Calculations on K3NaCrCl6 [R-3m] (at p = 2 GPa) with HSE06 yield a net magnetic moment μ of 0.36 μB per atom.
Calculations on MnFeCo3Ni3 [P4mm] with r2SCAN yield a net magnetic moment μ of 1.66 μB per atom.
Calculations on MnPdF4 [Cmmm] (fixed MnNiF4 cell) with PBEsol yield a net magnetic moment μ of 0.50 μB per atom.
Calculations on Fe3Co4Ni [Amm2] with PBEsol yield a net magnetic moment μ of 1.78 μB per atom.
With PBE+D3(BJ), we obtain for Mn4SeTe3 [P4mm] (remark: not the ground state) a net magnetic moment μ of 0.75 μB per atom.
With PBEsol, we obtain for Pt3Fe [Cmmm] (under biaxial strain of +1.5% in the (001) plane) a net magnetic moment μ of 1.00 μB per atom. In experiments on unstrained Fe0.25Pt0.75 (alloy, Fm-3m), the saturation moment per atom is 0.94 μB (4.2 K, magnetization).
With r2SCAN+rVV10, we obtain for an isolated sheet of vanadium(III) oxide bromide (fixed TiOBr cell) a net magnetic moment μ of 0.67 μB per atom.
Calculations on CrMn2AlN [P4/mmm] with LDA yield a net magnetic moment μ of 0.42 μB per atom.